We ran MEAM (force field) on Co5Cu in P-3m1 (+1.6% biaxial strain in the (0001) plane, other dimensions held) and found that its strain energy is 7.776 meV atom⁻¹ and its ⟨σ∥⟩ (tension positive) is 6.646 GPa.
We ran DFT-PBE on Ge2Sb2Te5 in No. 1 (P1-type order, 50% pairs of dissimilar atoms) and found that its formation energy from the elements is -0.1 eV atom⁻¹. In the lab, Ge2Sb2Te5 (layered tetradymite-like, P-3m1) shows a formation enthalpy of -96.16 kJ/mol, or -0.1107 eV/atom (298 K, silver-saturated, extrapolated from 455-505 K, EMF of galvanic cells).
When WMoSe4 in No. 156 is calculated with DFT (r2SCAN), the calculated VBM–CBM gap is 0.0 eV. As measured, Mo0.5W0.5Se2 (monolayer, P63/mmc) has an optical gap of 1.57 eV (monolayer, 300 K, photoluminescence).
We ran DFT (r2SCAN) on cubic perovskite GeTiO3 (remark: without LO-TO splitting) and found that its top zone-centre optical mode is 583 1/cm.
We ran DFT (LDA) on NbW4 in No. 12 and found that its N(E) within ~0.2 eV of EF is 0.408 states/eV per atom.
We ran DFT (LDA) on Cs2Te in P63/mmc and found that its volume is 43 Å3/atom.
When alpha-Ti in No. 194 is calculated with DFT-PBE, the volume is 17 Å3/atom. Experiment gives it a volume of 17.66 Å³/atom (diffraction).
We ran DFT (r2SCAN) on Ba4CoMoO8 in No. 65 and found that its net magnetization is 0.0 Bohr magnetons per atom.
We ran PET-MAD-S 1.6 (machine-learned potential) on rock-salt SrS in Fm-3m (remark: without LO-TO splitting) and found that its top zone-centre optical mode is 188 1/cm. In experiments on it, the zone-centre TO phonon is 185 cm⁻¹.
We ran GW (G0W0 from PBE) on RbO4Cl in No. 216 and found that its calculated lowest direct bandgap is 8.431 eV.
When Co3Ni2Cu3Al8 in No. 25 (under an applied pressure of 20 GPa) is calculated with DFT (LDA), the N(E) within ~0.4 eV of EF is 0.368 states/eV per atom and the spin polarization near EF is 1.12 %.
When wurtzite CdS in P63mc is calculated with LAK, the calculated VBM–CBM gap is 1.8 eV. When it is measured, the band gap is 2.58 eV (at 1.3 K).